Simulation summary

According to GGA-PBEsol, cubic SrTiO3 (+2% strain along [110], no Poisson relaxation) (remark: without LO-TO splitting) has an ω_max(Γ) of 522 cm⁻¹. As measured, unstrained SrTiO3 (cubic perovskite, Pm-3m) has a highest zone-centre phonon of 544 cm⁻¹ (single crystal, 300 K, infrared ellipsometry). At the PET-OMat-S (machine-learned potential) level, a 2D sheet of Sb4S3SeTe2 (uniaxial strain εxx = +2%, x ∥ shortest lattice vector) (remark: without LO-TO splitting) shows an ω_max(Γ) of 243 cm⁻¹. According to GGA-PBEsol, W2MoSi6 in #21 ((100)-plane biaxial strain: +2.4%) (remark: without LO-TO splitting) has an ω_max(Γ) of 402 cm⁻¹. According to LDA, AlNbO4 in Cmmm (+2% uniaxial strain along [001]) (remark: without LO-TO splitting) has an ω_max(Γ) of 836 cm⁻¹.